Simulation summary

In the lab, ThN (Fm-3m) shows a volume of 17.01 Å³/atom (diffraction). According to DFT (PBEsol), rock-salt ThN (Fm-3m) has an atomic volume of 16.8 Å³/atom.

As measured, unstrained GaN (zincblende, F-43m) has a band gap of 3.3 eV (0 K, direct). According to HSE06 hybrid DFT, cubic gallium nitride (+3% uniaxial strain along [111]) has a calculated energy band gap of 2.75 eV.

According to DFT (PBEsol), hexagonal BaMg3Se4 (P63/mmc) (remark: without LO-TO splitting) has a highest Γ-point phonon frequency of 302 1/cm.

At the DFT (PBEsol) level, Li2In2Se3Te (C2) shows a frequency of the lowest Γ-point optical mode (negative values denote imaginary frequencies) of 51.67 1/cm, a mean electronic dielectric constant ε∞ of 6.503 and an isotropically averaged refractive index n(λ → ∞) of 2.550.

At the DFT (PBEsol) level, triclinic Rb3TlSi2Se6 (P1) shows a ΔEf of -0.84 eV/atom.

According to r2SCAN meta-GGA, monoclinic BeZn3Se4 (Pm) has a volumetric mass density of 5.079 g/cc, a mean nearest-neighbour distance of 2.349 Å, a lattice parameter a of 6.432 Å, a b-axis lattice constant of 3.905 Å, a cell parameter along the c axis of 6.784 Å and a conventional unit cell angle β of 90.03 degrees.

According to PET-OMAD-S (machine-learned potential), orthorhombic Ge3Si2C (Imm2) has an atomic volume of 17.5 Å³/atom.

At the GAM level, tetragonal RbKLi2Te2 (P4mm) shows a bulk elastic modulus of 17 GPa.

At the r2SCAN meta-GGA level, monoclinic KRbLi2ZrTe4 (P2) (remark: without LO-TO splitting) shows a highest Γ-point phonon frequency of 367 1/cm.

According to MACE-MPA-0+D3(BJ) (machine-learned potential), Hf2ZrS3Se3 (P3m1) (at 2 GPa) has a frequency of the lowest Γ-point optical mode (negative values denote imaginary frequencies) of 20.77 1/cm.

At the DFT-LDA level, NaLiSe (R-3m) shows a harmonic mean of the directional hole effective masses of 0.607 m₀.

At the HSE06 hybrid DFT level, orthorhombic LaAlSe2 (Pmn21) shows a lattice parameter a of 4.153 Å, a b-axis lattice constant of 7.836 Å, a cell parameter along the c axis of 5.955 Å, a volumetric mass density of 5.550 g/cc, a mean nearest-neighbour distance of 2.693 Å and an average distance between each Se atom and its closest neighbour of 2.607 Å.

At the DFT (PBEsol) level, tetragonal Sc4Nb4Sn3Ge (I4mm) shows an electronic DOS in a window of about ±0.4 eV centered on the Fermi energy of 0.794 states/eV per atom.

According to r2SCAN meta-GGA, rhombohedral Zn3Al2S5Se (R3) has an atomic volume of 21.2 Å³/atom.

According to PET-MAD-S 1.6 (machine-learned potential), monoclinic Ba4RhAsBr2 (P2/m) has a G_Hill of 15.40 GPa, a Young's modulus E in the Hill approximation of 39.12 GPa, a Poisson's ratio (Voigt–Reuss–Hill average) of 0.270, a polycrystalline longitudinal sound velocity of 3.122 km s⁻¹, a vt (polycrystal) of 1.751 km s⁻¹ and an elastic Debye temperature θD of 174.7 K.

At the r2SCAN meta-GGA level, hexagonal TaCuGe (P63/mmc) (on the lattice of ZrCuGe) shows a calculated energy band gap of 0.00 eV.